Computed values

crystal	symmetry	system	method	remark	result	measured
WTa$_2$	No. 2	-	PBEsol	-	density of states within about 0.2 eV of the Fermi energy 0.942 states/eV per atom	-
YVO4	I41/amd	-	PBEsol	-	average volume per atom 13.2 Å3/atom	volume 13.28 Å³/atom (diffraction)
ZrPdIn2	P4/mmm	-	HSE06	-	density of states within about 0.2 eV of the Fermi energy 0.345 states/eV per atom; Fermi velocity averaged over the Fermi surface 7.153 10⁵ m/s	-
PtAg	P-6m2	-	PBEsol	-	average volume per atom 15.7 Å3/atom	-
Ge$_5$Si$_2$C	No. 35	16 GPa	GFN1-xTB (tight binding)	-	calculated E$_{gap}$ 0.00 eV	-
1T-HfS2	P-3m1	at 4 GPa	GW (G0W0@PBE)	-	calculated minimum direct energy gap 2.615 eV	-
Cs$_2$RbTlCl$_4$	No. 139	uniaxially strained by +2% along [001], zero transverse strain	PET-OMAD-S (machine-learned potential)	-	energy relative to the unstrained structure 1.594 meV atom⁻¹; applied uniaxial stress (σ > 0 for tension) 0.644 GPa	-
Au4CuSi	P4/mmm	-	PBEsol	-	ρλ product along [001] 9.191 10⁻¹⁶ Ω m²	-
MnCo	No. 221	+1.2% (110) biaxial strain	MEAM (force field)	-	energy relative to the unstrained structure 2.686 meV atom⁻¹; average in-plane stress (tensile positive) 3.075 GPa	-
Cu$_2$GeSTe$_2$	No. 44	under uniaxial strain of +1.5% in the [001] direction	PET-OMat-S (machine-learned potential)	-	energy relative to the unstrained structure 0.510 meV atom⁻¹; applied uniaxial stress (σ > 0 for tension) 0.467 GPa	-
NbNi$_4$Ga	No. 2	-	HSE06	doubtful: it relaxed to a cell whose proportions differ from the given one's by over 8%	average volume per atom 12.2 Å3/atom	-
Ge$_2$SiN$_4$	No. 74	-0.75% (001) biaxial strain	PBEsol	-	lowest optical phonon frequency at Γ (imaginary shown as negative) 173.6 cm^-1; direction-averaged lattice contribution to the thermal conductivity at 300 K 59.14 W m⁻¹ K⁻¹; average κ$_L$ at 300 K (isotopically pure) 63.50 W m⁻¹ K⁻¹	-
ZnInGa	No. 129	-	PBEsol	-	density 7.206 g/cm^3; average nearest-neighbour interatomic distance 2.739 Å	-
ScPd2Ag	P4/mmm	on the lattice of ScPd2Cu	HSE06	-	density of states within about 0.2 eV of the Fermi energy 0.149 states/eV per atom	-
Sc4N3	Pm-3m	-	HSE06	-	density of states within about 0.2 eV of the Fermi energy 0.429 states/eV per atom; G$_H$ 135.7 GPa; modulus of elasticity (Hill average) 324.6 GPa; stiffness matrix element C11 345.2 GPa; stiffness matrix element C12 94.75 GPa; stiffness matrix element C44 143.1 GPa	-
rock-salt ZrN	Fm-3m	+3% uniaxial strain along [111], other dimensions held	TPSS	-	density of states within about 0.2 eV of the Fermi energy 0.340 states/eV per atom; Fermi velocity averaged over the Fermi surface 9.734 10⁵ m/s	-
half-Heusler MgPtSb	F-43m	+0.5% biaxial strain in the (110) plane	PBEsol	-	calculated E$_{gap}$ 0.00 eV	-
BaSr2Ca3	P4/mmm	-	PET-MAD-S 1.6 (machine-learned potential)	-	G$_H$ 5.65 GPa; modulus of elasticity (Hill average) 14.77 GPa; stiffness matrix element C11 14.16 GPa; stiffness matrix element C12 11.61 GPa; stiffness matrix element C13 12.49 GPa; stiffness matrix element C33 14.37 GPa	-
ScCo$_2$Sn	No. 225	+1.5% (001) biaxial strain	HSE06	doubtful	average volume per atom 16.5 Å3/atom	unstrained ScCo2Sn (Fm-3m): volume 14.81 Å³/atom (diffraction)
Ga$_6$P$_3$As$_2$Sb	No. 25	-	PET-MAD-S 1.6 (machine-learned potential)	-	average volume per atom 22.4 Å3/atom	-
Ba$_4$Tl$_3$InP$_4$	No. 8	-	PET-OMat-S (machine-learned potential)	-	G$_H$ 16.74 GPa; modulus of elasticity (Hill average) 42.62 GPa; isotropic Poisson ratio (VRH) 0.273; polycrystalline longitudinal sound velocity 3.024 km s⁻¹; transverse wave speed c$_T$ in a polycrystalline solid 1.691 km s⁻¹; θ$_D$ from elastic constants 174.5 K	-
Lu3InS6	R3	-	PBEsol	-	stiffness matrix element C13 59.75 GPa; stiffness matrix element C33 109.6 GPa; stiffness matrix element C44 30.14 GPa; isotropic Poisson ratio (VRH) 0.346; polycrystalline longitudinal sound velocity 4.394 km s⁻¹; transverse wave speed c$_T$ in a polycrystalline solid 2.132 km s⁻¹	-
BaSnV$_2$O$_8$	No. 164	-	r²SCAN	-	calculated minimum direct energy gap 3.810 eV	-
TiMo2B4	Immm	-	HSEsol	-	calculated E$_{gap}$ 0.00 eV	-
Ga$_2$Al$_2$BP$_5$	No. 160	-	PBEsol	-	calculated minimum direct energy gap 0.813 eV	-
Ag4Cu4Bi3Sb	P-43m	-	r2SCAN+rVV10	-	density of states within about 0.4 eV of the Fermi energy 0.356 states/eV per atom	-
SnGe$_7$C$_4$	No. 156	-	PET-MAD-S 1.6 (machine-learned potential)	-	lowest optical phonon frequency at Γ (imaginary shown as negative) 51.39 cm^-1	-
LaH$_2$Br	No. 166	-	rev-vdW-DF2	-	directionally averaged hole effective mass (harmonic mean) 0.605 m₀	-
AuSbAs$_2$	No. 122	-	MACE-MPA-0 (machine-learned potential)	-	lowest optical phonon frequency at Γ (imaginary shown as negative) 34.64 cm^-1	-
CoNi$_2$Fe$_3$	No. 12	-	EAM (force field)	-	θ$_D$ from elastic constants 356.6 K	-
Zr$_3$Ti$_3$Ge$_2$Sb	No. 189	-	HISS	-	density of states within about 0.2 eV of the Fermi energy 0.274 states/eV per atom	-
Ir₂TaSc	Cmmm	-	MACE-MPA-0 (machine-learned potential)	-	B$_0$ 215 GPa	-